r2SCAN+rVV10 gives Ca1 H8 Mg3 Ni2 (C2/c) an electron effective mass in the lightest direction of 0.92 m_e, a largest principal value of the conduction-band effective mass tensor of 1.67 m_e, a conduction-band density of states effective mass of 1.41 m_e, a CB to CB+1 separation ΔE at the CBM k-point of 0.90 eV, a minimum CB to CB+1 separation ΔE_min around the CBM of 0.43 eV and a splitting between the spin-up and spin-down conduction band minima of 0.00 eV.
r2SCAN meta-GGA gives Pt2 Ti1 (Immm) a formation energy from the elements of -0.94 eV/atom.
r2SCAN meta-GGA predicts that Bi1 Li1 Sn1 (F-43m) has a mean atomic volume of 25.8 A^3/atom.
r2SCAN meta-GGA predicts that BaThF6 (Pm-3) has a formation energy from the elements of -4.17 eV/atom.
HSE06 hybrid DFT predicts that monazite lanthanum(III) phosphate has a calculated Eg (direct) of 7.61 eV. Measurements on LaPO4 (P21/c) find an optical gap of 8.0 eV (host exciton creation energy near 10 K).
r2SCAN meta-GGA predicts that Ag3 Al1 Cd2 Ho2 (R-3m) (remark: 4f moments left out) has a magnetization M of 0.00 μB per atom.
r2SCAN meta-GGA gives Be1 Ca1 O4 Si1 (I-4) a formation energy from the elements of -3.17 eV/atom.
r2SCAN meta-GGA predicts that antiperovskite manganese copper nitride has a current spin polarization of 46 %, a ħω_p (minimum over directions) of 3.21 eV, a largest plasma energy ħω_p along any direction of 3.21 eV, a ρ0λ of 20.8 10⁻¹⁶ Ω m², a resistivity times electron mean free path along the axis where the product is smallest of 20.8 10⁻¹⁶ Ω m² and a ρλ along the worst axis of 20.8 10⁻¹⁶ Ω m².
r2SCAN+rVV10 predicts that KBC4N4 (I41/a) has a magnetization M of 0.00 μB per atom.
r2SCAN meta-GGA predicts that Ba1 Li1 Sn3 (I4mm) has a volumetric mass density of 5.77 g cm⁻³, an energy above the convex hull of competing phases of 27 meV atom⁻¹, an atomization energy per atom of 3.20 eV/atom and a DOS at EF of 0.23 per eV per atom.
r2SCAN meta-GGA predicts that Cd2 Ge1 Li1 (Fm-3m) has a calculated band-gap energy of 0.00 eV.
r2SCAN meta-GGA predicts that O4 Rb1 V1 Zn1 (Pna21) has a magnetization M of 0.00 μB per atom.
HSE06 hybrid DFT predicts that Au1 Lu1 S2 (R-3m) has a calculated band-gap energy of 2.62 eV.
HSE06 hybrid DFT predicts that Be1 Bi1 F7 Hg2 (Pc) has a formation energy from the elements of -2.25 eV/atom.
r2SCAN meta-GGA gives Ge1 In1 Li1 Pd4 (P4/mmm) a mean atomic volume of 15.9 A^3/atom.
r2SCAN+D4 gives MoO3·H2O (Ama2) a volumetric mass density of 3.52 g cm⁻³ and an energy above the convex hull of competing phases of 19 meV atom⁻¹. In the lab, H2MoO4 (phase not stated) shows a density of 3.112 g/cm³.
r2SCAN+rVV10 predicts that NaBI4 (Cmcm) has a magnetization M of 0.00 μB per atom.
PBEsol, from the optical spectrum predicts that BaCu2As2 (I4/mmm) (wavelength: 555, thickness: 10) has an intraband plasma frequency of 4.08 eV.
r2SCAN, quasi-harmonic to first order predicts that Ba1 O4 Tb2 (Pnma) has an average linear CTE at 300 K (r2SCAN) of 9.6 10⁻⁶/K, a mean αL (r²SCAN, 300–1000 K) of 10.6 10⁻⁶/K, an average Grüneisen parameter at 300 K (r2SCAN) of 1.55 and a r2SCAN thermal pressure coefficient at 300 K of 3.48 MPa/K.
r2SCAN meta-GGA predicts that clinopyroxene magnesium metagermanate has an average electron effective mass of 0.39 m_e.
r2SCAN+rVV10 gives stannic selenide (P42/nmc) a mean atomic volume of 29.3 A^3/atom. In the lab, SnSe2 (P-3m1) shows a volume of 25.73 Å³/atom (diffraction).
r2SCAN meta-GGA predicts that Li4CuAs2 (R3m) has a mean atomic volume of 15.1 A^3/atom.
HSE06 hybrid DFT predicts that As2 Cs1 Na1 (C2221) has a calculated Eg (direct) of 0.94 eV.
linear response in r2SCAN predicts that Be5 Rh1 (F-43m) has an EPC constant λ of 0.46.